Compound & Space group & Theory & V/N [Å³ per atom] & measured \\
\hline
C & R-3, No. 148 & PET-MAD-S 1.6 (machine-learned potential) & 5.6 & C (Fd-3m): volume 5.67 Å³/atom (293 K, diffraction) \\